Simulation summary

According to HSE06@PBE, ordered Na0.5Li0.5BaSb (P-62m, No. 189) has a calculated direct gap Eg,dir of 1.389 eV.
According to DFT (PBE), Sc2YAl3O9 (Cmmm, No. 65) (at 6 GPa) has a calculated direct gap Eg,dir of 2.099 eV.
According to PBE0@PBE, Ge3N4 (I-43d) (+0.75% biaxial strain in the (111) plane) has a calculated direct gap Eg,dir of 3.933 eV.
According to HSE06@PBE, Ga6Se5S (Cm) has a calculated direct gap Eg,dir of 1.826 eV.
At the HSE06@PBE level, PbZn5SeTe5 (P3m1, No. 156) (on the lattice of CdZn5SeTe5) shows a calculated direct gap Eg,dir of 1.155 eV.
At the DFT (PBE) level, B3Al3N5P (P3m1, No. 156) shows a calculated direct gap Eg,dir of 1.062 eV.
According to DFT (PBE), ordered Ba0.5Ca1.5AlNbO6 (I4mm, No. 107) has a calculated direct gap Eg,dir of 1.023 eV.
At the GFN1-xTB (tight binding) level, SiC (P63/mmc, No. 194) shows a calculated direct gap Eg,dir of 4.148 eV. As measured, SiC (3C, F-43m) has a smallest direct gap of 6.0 eV (298 K).
According to WC, BiSbSe3 (C2, No. 5) has a calculated direct gap Eg,dir of 0.446 eV.
According to rSCAN, ordered Ge0.5Si0.5O2 (P21, No. 4) (+3% biaxial strain in the (001) plane, other dimensions held) has a calculated direct gap Eg,dir of 4.955 eV.
According to HSE06 hybrid DFT, ordered CdS0.6Se0.4 (I-4m2, No. 119) has a calculated direct gap Eg,dir of 1.857 eV.
According to DFT (PBEsol), cubic BaTiO3 has a calculated direct gap Eg,dir of 1.854 eV. In experiments on BaTiO3 (Pm-3m), the band gap is 3.41 eV (thermal gap from high-temperature equilibrium conductivity (above 600 C), conductivity minimum vs PO2).
According to HSE06@PBE, a two-dimensional crystal of ordered InTe0.5Se0.25S0.25 (-0.75% uniaxial strain along a shortest lattice vector) has a calculated direct gap Eg,dir of 1.569 eV.
At the HSEsol level, NaLiO2 (P3m1) shows a calculated direct gap Eg,dir of 3.950 eV.
According to PBE0, Ga3ScO6 (R3, No. 146) has a calculated direct gap Eg,dir of 5.591 eV.
At the HSE06@PBE level, GeSi5 (P3m1, No. 156) (+1% uniaxial strain along [0001]) shows a calculated direct gap Eg,dir of 1.891 eV.
According to GW (G0W0 from PBE), ZnSiN2 (R3m) (+2.4% biaxial strain in the (0001) plane) has a calculated direct gap Eg,dir of 1.664 eV.
At the HSE06 hybrid DFT level, SnO2 (C2/c, No. 15) shows a calculated direct gap Eg,dir of 2.599 eV. As measured, SnO2 (P42/mnm) has a band gap of 3.5 eV (n-type electrode).
According to WC+SOC, a two-dimensional crystal of GaSe has a calculated direct gap Eg,dir of 1.968 eV.
According to HSE06 hybrid DFT, NiAs-type MgS has a calculated direct gap Eg,dir of 4.737 eV.
According to HSE06@PBE, ordered Hf0.5Zr0.5O2 (Pc, No. 7) (+3% biaxial strain in the (001) plane) has a calculated direct gap Eg,dir of 5.599 eV.
According to DFT-LDA, Tl3SbCl6 (Fm-3m, No. 225) has a calculated direct gap Eg,dir of 1.331 eV.
According to HSE06@PBE, CdZn3SO3 (Pm, No. 6) (+1.5% biaxial strain in the (001) plane) has a calculated direct gap Eg,dir of 1.512 eV.
At the HSE06 hybrid DFT level, cubic PbHfO3 (Pm-3m) shows a calculated direct gap Eg,dir of 3.544 eV. Measurements on PbHfO3 (perovskite, Pbam) find a band gap of 3.4 eV (optical measurement).